With r2SCAN+rVV10, we obtain for Ba$_4$AgBiTe$_2$ in I4/mmm a cell volume per atom of 43.4 Å3/atom. As measured, CoF2 (P42/mnm) has a volume of 11.69 Å³/atom (diffraction). Calculations on PdF2-type cobalt fluoride with r2SCAN+U yield a cell volume per atom of 10.7 Å3/atom. With r2SCAN+U, we obtain for RbNiF$_4$ in P$\bar{6}$2m a cell volume per atom of 14.8 Å3/atom. Calculations on LaSc2AcO6 in Pmc21 with DFT (PBE) yield a cell volume per atom of 13.8 Å3/atom. Calculations on Sc2CuSi2 in C2/m with r2SCAN meta-GGA yield a cell volume per atom of 16.5 Å3/atom. Calculations on CrSbF$_8$ in Cmcm with r2SCAN+U yield a cell volume per atom of 14.6 Å3/atom. With r2SCAN meta-GGA, we obtain for YAu2Be2 in I4/mmm a cell volume per atom of 16.6 Å3/atom. When CrSi (P213) is measured, the volume is 12.33 Å³/atom (diffraction). With DFT (PBE), we obtain for chromium monosilicide in P2$_1$3 a cell volume per atom of 12.1 Å3/atom. With HSEsol, we obtain for CsNa$_2$Zn$_3$Sb$_3$ in P$\bar{6}$2m a cell volume per atom of 30.3 Å3/atom. Calculations on Li$_2$MgNiH$_4$ in I$\bar{4}$ with r2SCAN meta-GGA yield a cell volume per atom of 8.9 Å3/atom. Calculations on Rb2CaMgF6 in Fm-3m with DFT (PBE) yield a cell volume per atom of 16.0 Å3/atom. With r2SCAN meta-GGA, we obtain for europium(II) carbonate in P2$_1$/m a cell volume per atom of 13.2 Å3/atom.